Within HSE06 with spin-orbit coupling, Bi7InGe6O24 [R3, #146] is found to have a computed energy gap of 3.97 eV. MgGa2SnN4 [I-42m, #121] was studied in DD-r2SCANH with spin-orbit coupling, where its minimum direct energy gap less the fundamental gap with the dielectric-dependent hybrid DD-r²SCANH equals 0.00 eV. A (0001)-oriented surface of Ir3Si2 [P-3m1, #164] was studied in DFT (r2SCAN), where its surface formation energy equals 2.21 J/m². Within DFT (r2SCAN), a neutral Sc vacancy in Sc3Pd2In3 [P-62m] (Sc-rich) is found to have a formation enthalpy of 2.62 eV. A (211)-oriented surface of La2Pd2Pb [P4/mbm, #127] was studied in DFT (r2SCAN), where its vacuum work function equals 3.24 eV. Within DFT (LDA), LaPdIn2 [Cmcm, #63] is found to have a computed energy gap of 0.00 eV. Within DFT (r2SCAN), UIrAl [P-62m] is found to have a largest site-resolved magnetic moment of 1.98 μB, a μ_0M_s of 0.00 T, an unsigned degree of spin polarisation at E_F of 0.00 % and a ferromagnetic stabilization energy relative to the lowest competing magnetic order of -6 meV per magnetic atom. In the lab, it shows an ordered moment of 0.93 μB (for U, neutron diffraction) and a saturation moment per atom of 0.32 μB (magnetization). Sc3AlO [Pm-3m, #221] was studied in r2SCAN+rVV10, where its modulus of rigidity equals 72 GPa and its elastic modulus (E) equals 178 GPa. Within DD-RSH-CAM, aluminum trichloride [C2/m, #12] is found to have a computed energy gap of 8.84 eV. A (211)-oriented surface of TiVMo2 [Fm-3m, #225] was studied in DFT (r2SCAN), where its surface formation energy equals 2.72 J/m². Within r2SCAN+rVV10, LiTlCdSe3 [Cm, #8] is found to have an E_form of -0.71 eV atom⁻¹. LiSnTe2 [C2/c, #15] was studied in r2SCAN+rVV10, where its ρ equals 5.80 g/cc, its ΔE vs. competing phases equals 21 meV per atom, its atomization energy per atom equals 3.09 eV atom⁻¹ and its N(E_F) equals 0.36 per eV per atom. Within r2SCAN+rVV10, ScMo [Pm-3m, #221] is found to have a magnetic moment per atom of 0.00 μB per atom. A (0001)-oriented surface of Na2ReO3 [P6_3/mcm, #193] was studied in DFT (r2SCAN), where its surface formation energy equals 0.61 J/m². Within RPA, on RPBE's structures, a (111)-oriented surface of Na3Pd [Fm-3m, #225] (remark: relaxed again to a volume 11% larger than its try's) is found to have a RPA adsorption energy of H of -0.23 eV, a RPA adsorption energy of CO of -0.76 eV and an adsorption energy difference (H minus CO) in the random phase approximation of 0.52 eV. Within DFT (r2SCAN), ThAu2In [Fm-3m, #225] is found to have an E_form of -0.70 eV atom⁻¹.